Calculated properties

GeO4Pb (I-4m2, tetragonal) was studied in DFT (PBEsol), where its calculated energy gap equals 0.00 eV.
Within hybrid DFT (HSE06), AgC2Na (P4/mmm, tetragonal) is found to have a calculated energy gap of 2.16 eV.
Within DFT (r2SCAN), BeGeK2Te4 (I-4, tetragonal) is found to have a calculated energy gap of 1.20 eV.
AlAsGa3Sb3 (Cm, monoclinic) was studied in r2SCAN+SOC, where its calculated energy gap equals 0.24 eV.
Experimentally, I2NbO (C2) has an optical gap of 1.74 eV (nanostructure, 100 nm, optical absorption). I2NbO (C2/m, monoclinic) was studied in DD-RSH-CAM, where its calculated energy gap equals 1.82 eV.
Experiment gives MgTe (F-43m) a band gap of 3.5 eV (quoted in the Experimental column of Table 1). Within HSE06+D3(BJ), MgTe (C2/m, monoclinic) is found to have a calculated energy gap of 2.48 eV.
Within hybrid DFT (HSE06), CdCu2S2SiTe2 (Fmm2, orthorhombic) is found to have a calculated energy gap of 1.19 eV.
Within hybrid DFT (HSE06), NbAg4 (I4/m) (-1% biaxial strain in the (001) plane) is found to have a calculated energy gap of 0.00 eV.
F2HNa3 (Immm, orthorhombic) was studied in N12-SX, where its calculated energy gap equals 6.00 eV.
LaYCu2O4 (P-3m1) was studied in MN12-SX, where its calculated energy gap equals 3.84 eV.
Within hybrid DFT (HSE06), KLiNb2O6 (R3m, rhombohedral) is found to have a calculated energy gap of 3.98 eV.
Within hybrid DFT (HSE06), Al2SiTi (I4/mmm, tetragonal) (lattice fixed to that of ZrAl2Si) is found to have a calculated energy gap of 0.00 eV.
Within r2SCAN+SOC, TaPtCu4 (F-43m) is found to have a calculated energy gap of 0.00 eV.
AuBiO4 (I-4, tetragonal) was studied in HLE16, where its calculated energy gap equals 0.72 eV.
Within HISS, CNTi3W (Imm2, orthorhombic) is found to have a calculated energy gap of 0.00 eV.
ZrAuAl (F-43m) (+2% biaxial strain in the (001) plane, other dimensions held) was studied in hybrid DFT (HSE06), where its calculated energy gap equals 0.77 eV.
As measured, KS2Y (R-3m) has an optical gap of 4.01 eV (at room temperature, from photoluminescence excitation spectra, on an Eu-doped single crystal). KS2Y (P-3m1, trigonal) (lattice fixed to that of KBiS2) was studied in DFT (PBEsol), where its calculated energy gap equals 2.41 eV.
ScAl2N3 (I-4m2) was studied in mBJ, where its calculated energy gap equals 3.72 eV.
N6Zn (C2, monoclinic) ((001) in-plane biaxial strain of -2.4%, no out-of-plane cell relaxation) was studied in DFT (PBEsol), where its calculated energy gap equals 3.32 eV.
MgSe4W (C2/c, monoclinic) was studied in SCAN+rVV10, where its calculated energy gap equals 0.26 eV.
Within DFT (PBEsol), Cu3Hg2In3Te8 (P-4, tetragonal) is found to have a calculated energy gap of 0.00 eV.
Cd2LaPt2 (I4/mmm, tetragonal) was studied in rev-vdW-DF2, where its calculated energy gap equals 0.00 eV.
MgO4Sc2 (Imma, orthorhombic) was studied in DFT (PBEsol), where its calculated energy gap equals 4.21 eV.
ordered Cd0.25Zn0.75Te (P-4m2, tetragonal) (-0.8% (001) biaxial strain) was studied in CAM-B3LYP, where its calculated energy gap equals 4.49 eV.